Calculated properties

At the DFT-r2SCAN level, Mo5 Na4 O16 (space group I4/mmm) shows a ΔEf of -2.14 eV atom⁻¹. At the r²SCAN+rVV10 level, WTe2 (space group Pmn21) shows a ΔEf of -0.12 eV atom⁻¹. As measured, it has a formation enthalpy of -38 kJ/mol (single crystal, 298.15 K, fluorine combustion calorimetry). At the r²SCAN+rVV10 level, C7 Ho3 Li5 N14 (space group C2/m) shows a ΔEf of -0.87 eV atom⁻¹. At the DFT-r2SCAN level, Ca2 In1 (space group Pnma) shows a ΔEf of -0.47 eV atom⁻¹. At the r²SCAN+rVV10 level, Hf3 K1 Te6 (space group R3̄) (non-spin-polarized) shows a ΔEf of -1.04 eV atom⁻¹. According to r²SCAN+rVV10, K2AgVS4 (space group Fddd) has a ΔEf of -1.06 eV atom⁻¹. At the r²SCAN+rVV10 level, cadmium selenate (space group Cmcm) shows a ΔEf of -1.03 eV atom⁻¹. Measurements on CdSeO4 (phase not stated) find a formation enthalpy of -151.3 kcal/mol (298 K). According to DFT-r2SCAN, Ba1 O4 Sn1 Sr1 (space group C2/m) has a ΔEf of -2.61 eV atom⁻¹. At the DFT-r2SCAN level, Y2Fe2Br (space group P63/mmc) shows a ΔEf of -0.56 eV atom⁻¹. At the r²SCAN+U level, Co2 Cs2 O5 (space group P321) shows a ΔEf of -1.18 eV atom⁻¹. According to r²SCAN+U, Mn3 O6 W1 (space group R3) has a ΔEf of -2.13 eV atom⁻¹. According to DFT-HSE06, cubic double perovskite Sr₂MnMoO₆ has a ΔEf of -2.46 eV atom⁻¹. At the DFT-r2SCAN level, Pt1 S1 Si1 (space group Pbca) shows a ΔEf of -0.80 eV atom⁻¹. At the r²SCAN+rVV10 level, thallium calcium chloride (space group Pnma) shows a ΔEf of -2.18 eV atom⁻¹. At the DFT-PBEsol level, KLiMn2O5 (space group P1) shows a ΔEf of -1.86 eV atom⁻¹. At the r²SCAN+rVV10 level, Ba3PtS5 (space group P63/mcm) shows a ΔEf of -1.65 eV atom⁻¹. At the DFT-r2SCAN level, Fe1 H3 La1 (space group Pm3̄m) shows a ΔEf of -0.37 eV atom⁻¹. At the r²SCAN+rVV10 level, Bi2 Br1 O4 Tm1 (space group P4/mmm) shows a ΔEf of -2.25 eV atom⁻¹. At the r²SCAN+rVV10 level, Y3BiS6 (space group C2/m) shows a ΔEf of -1.82 eV atom⁻¹. At the r²SCANh level, K2 N3 Na1 O9 (space group P3₁) shows a ΔEf of -1.00 eV atom⁻¹. At the r²SCAN+U level, Mo1 Ni1 O7 W1 (space group R3) shows a ΔEf of -1.86 eV atom⁻¹. At the DFT-HSE06 level, Co1 Fe3 O6 (space group Cm) shows a ΔEf of -1.61 eV atom⁻¹. According to DFT-r2SCAN, Co2HfIn (space group Fm-3m) has a ΔEf of -0.30 eV atom⁻¹. According to DFT-r2SCAN, Cu1 Mn1 O4 V1 (space group Imma) has a ΔEf of -1.96 eV atom⁻¹. According to DFT-PBE, B1 Cs3 P2 (space group C2/c) has a ΔEf of -0.43 eV atom⁻¹. According to HSEsol, Cl8 Hg2 Pd1 Rb2 (space group C2/m) has a ΔEf of -1.20 eV atom⁻¹. According to DFT-HSE06, Cu1 Lu2 O6 Ru1 (space group P2₁/c) has a ΔEf of -2.28 eV atom⁻¹. At the DFT-r2SCAN level, B8 Cl2 O11 (space group Cmc2₁) shows a ΔEf of -2.32 eV atom⁻¹. According to DFT-r2SCAN, Fe2 N1 Ni1 (space group C222₁) has a ΔEf of -0.01 eV atom⁻¹. According to r²SCAN+rVV10, Bi3 Br3 Ca1 O4 (space group I4mm) has a ΔEf of -1.66 eV atom⁻¹. According to DFT-r2SCAN, B2 ZrPd (space group Pm-3m) has a ΔEf of -0.58 eV atom⁻¹. As measured, ZrPd (Cm) has a formation enthalpy of -122.6 kJ/mol (high-temperature mixing calorimetry at 1400 K). According to DFT-r2SCAN, hollandite TiO2 (space group I4/m) has a ΔEf of -3.26 eV atom⁻¹. As measured, TiO2 (phase not stated) has a formation enthalpy of -912 kJ/mol (298 K).